{"formula": "Sb2SSeI2", "case": "sheet", "xc": "PBE+D3", "average electron effective mass [m_e]": 0.47}
{"formula": "beta-RhLiO2", "xc": "DFT (PBE)", "unit-cell edge length a [Å]": 8.567, "volumetric mass density [g/cm³]": 5.994, "mean NN distance [Å]": 2.110}
{"formula": "Al4As3Bi", "sg": "P3m1", "xc": "SevenNet-l3i5+D3(BJ) (machine-learned potential)", "remark": "without LO-TO splitting", "ω_max(Γ) [cm⁻¹]": 345}
{"formula": "mackinawite (FeS)", "sg": "P4/nmm", "case": "lattice parameters set to FeSe values", "xc": "rVV10", "remark": "doubtful", "elastic stiffness constant C13 [GPa]": -0.79, "elastic stiffness constant C33 [GPa]": 4.19, "elastic stiffness constant C44 [GPa]": 2.98, "polycrystalline Poisson's ratio ν (Hill average)": 0.182}
{"formula": "hexagonal PbCuLa", "sg": "P6_3/mmc", "xc": "WC", "remark": "doubtful", "DOS near EF (about ±0.2 eV) [states/eV per atom]": 0.287}
{"formula": "TiIrCo2", "sg": "P4/mmm", "xc": "r2SCAN meta-GGA", "volumetric mass density [g/cm³]": 12.10, "mean NN distance [Å]": 2.590, "unit-cell edge length a [Å]": 3.662, "c [Å]": 3.662, "⟨d⟩ from the Ti site to its 12 NNs [Å]": 2.590}
{"formula": "VWN2", "sg": "P-6m2", "xc": "r2SCAN meta-GGA", "DOS near EF (about ±0.2 eV) [states/eV per atom]": 0.475, "⟨vF⟩ [10⁵ m/s]": 4.468}
{"formula": "rhombohedral ScInZn3O6", "sg": "R3m", "case": "+1% axial strain in the [11-20] direction", "xc": "DFT (PBEsol)", "V/N [Å3/atom]": 12.5}
{"formula": "rhombohedral MgSc2O4", "sg": "R3m", "case": "at a pressure of 10 GPa", "xc": "DFT (PBEsol)", "relative volume change [%]": -5.886}
{"formula": "Sn3HfO8", "sg": "P2/m", "xc": "DFT (PBE)", "⟨d⟩ from the Hf site to its 6 NNs [Å]": 2.092}
{"formula": "rhombohedral ZrSiO4", "sg": "R-3m", "xc": "SCAN", "calculated lowest direct bandgap [eV]": 2.032}
{"formula": "w-BN", "case": "-1.6% axial strain in the [11-20] direction", "xc": "DFT (PBE)", "unit-cell edge length a [Å]": 2.548, "c [Å]": 4.228, "volumetric mass density [g/cm³]": 3.499, "mean NN distance [Å]": 1.553, "shortest N–neighbor distance in the first coordination shell [Å]": 1.553, "longest N–neighbour distance in the first coordination sphere [Å]": 1.583, "experiment": "unstrained BN (wurtzite, P63mc): a = 2.55, c = 4.213 Å, density = 3.49 g/cm³ (calculated from X-ray data)"}
{"formula": "InGaS2", "sg": "P-6m2", "xc": "PBE+D3(BJ)", "harmonic mean of the directional hole effective masses [m_e]": 0.350}
{"formula": "tetragonal ordered Ga0.25Al0.75Sb", "sg": "P-4m2", "xc": "DFT-LDA", "average electron effective mass [m_e]": 0.14}
{"formula": "tetragonal Pb2MnBa", "sg": "I4/mmm", "xc": "PET-OMat-S (machine-learned potential)", "min. optical phonon freq. at Γ (imag. as negative) [cm⁻¹]": 16.10}
{"formula": "hexagonal FeMnAs", "sg": "P-62m", "xc": "r2SCAN meta-GGA", "unit-cell edge length a [Å]": 6.393, "c [Å]": 3.332, "volumetric mass density [g/cm³]": 7.844, "mean NN distance [Å]": 2.429, "experiment": "a = 6.263, c = 3.544 Å (diffraction)"}
{"formula": "Ru2Cu3", "sg": "R-3m", "xc": "DFT (PBEsol)", "unit-cell edge length a [Å]": 2.626, "c [Å]": 31.29, "volumetric mass density [g/cm³]": 10.47, "mean NN distance [Å]": 2.534, "shortest Ru–neighbor distance in the first coordination shell [Å]": 2.569, "longest Ru–neighbour distance in the first coordination sphere [Å]": 2.652}
{"formula": "tetragonal MoCuKN2", "sg": "P-4m2", "xc": "WC", "calculated bandgap [eV]": 0.00}
{"formula": "trigonal SnSi5", "sg": "P3m1", "case": "lattice parameters set to GeSi5 values", "xc": "PET-OMat-S (machine-learned potential)", "modulus of rigidity (Hill average) [GPa]": 46.07, "Hill Young's modulus EH [GPa]": 120.2, "elastic stiffness constant C11 [GPa]": 167.0, "elastic stiffness constant C12 [GPa]": 69.15, "elastic stiffness constant C13 [GPa]": 64.95, "elastic stiffness constant C33 [GPa]": 190.6}
{"formula": "Mn", "sg": "Im-3m", "xc": "rSCAN", "remark": "doubtful: it includes the strain energy of another functional's geometry", "structural energy difference ΔE relative to the fcc phase [meV per atom]": 56.32}
{"formula": "AuI", "case": "free-standing 2D crystal", "xc": "r2SCAN meta-GGA", "remark": "doubtful: it relaxed to a cell whose proportions differ from the given one's by over 8%", "mean 2D Young's modulus [N/m]": 9.18}
{"formula": "tetragonal AlNiCo", "sg": "I4mm", "xc": "DFT (PBE)", "total magnetic moment per atom [μB/atom]": 0.28}
{"formula": "cubic InF3", "sg": "Pm-3m", "case": "(110) in-plane biaxial strain of -2%", "xc": "MACE-MPA-0+D3(BJ) (machine-learned potential)", "V/N [Å3/atom]": 18.1, "experiment": "unstrained InF3 (R-3c): volume = 15.19 Å³/atom (diffraction)"}
{"formula": "orthorhombic ordered Sn0.25Si0.25Ge0.5", "sg": "Pmm2", "case": "(010) in-plane biaxial strain of -2%", "xc": "GFN1-xTB (tight binding)", "E(ε) − E(0) [meV per atom]": 6.042, "avg. in-plane stress (+ = tension) [GPa]": -1.767}
{"formula": "alpha-quartz SiO2", "sg": "P3_121", "xc": "HSE06@PBE", "calculated lowest direct bandgap [eV]": 7.838, "experiment": "SiO2 (P42/mnm): optical gap = 8.75 eV (single crystal, 290 K, optical absorption threshold)"}
{"formula": "orthorhombic HfZrSr2O6", "sg": "Pmm2", "xc": "SevenNet-l3i5 (machine-learned potential)", "min. optical phonon freq. at Γ (imag. as negative) [cm⁻¹]": 45.85}
{"formula": "orthorhombic ZrHf2Cr3N6", "sg": "Amm2", "xc": "DFT (PBEsol)", "longest Cr–neighbour distance in the first coordination sphere [Å]": 2.221}
{"formula": "spinel In2CdO4", "sg": "Fd-3m", "xc": "PBE+D3(BJ)", "average electron effective mass [m_e]": 0.15}
{"formula": "monoclinic Si3Se2O4", "sg": "C2", "xc": "DFT-LDA", "average electron effective mass [m_e]": 0.43}
{"formula": "Co3NiCu3Ag", "sg": "P-6m2", "xc": "DFT (PBE)", "DOS near EF (about ±0.2 eV) [states/eV per atom]": 0.840, "spin polarisation of the electronic states near the Fermi level [%]": -62.89, "largest atomic spin magnetic moment [μ_B]": 1.635}
{"formula": "tetragonal Al3Ta2", "sg": "P4/m", "xc": "DFT (PBEsol)", "DOS near EF (about ±0.2 eV) [states/eV per atom]": 0.448, "modulus of rigidity (Hill average) [GPa]": 83.16, "Hill Young's modulus EH [GPa]": 211.3, "elastic stiffness constant C11 [GPa]": 260.0, "elastic stiffness constant C12 [GPa]": 94.72, "elastic stiffness constant C13 [GPa]": 117.7}
{"formula": "monoclinic NbSiC2", "sg": "Pm", "case": "(001) in-plane biaxial strain of +2.4%", "xc": "r2SCAN meta-GGA", "unit-cell edge length a [Å]": 6.074, "cell length b [Å]": 3.285, "c [Å]": 12.37, "volumetric mass density [g/cm³]": 4.878, "mean NN distance [Å]": 1.942, "shortest Nb–neighbor distance in the first coordination shell [Å]": 2.026}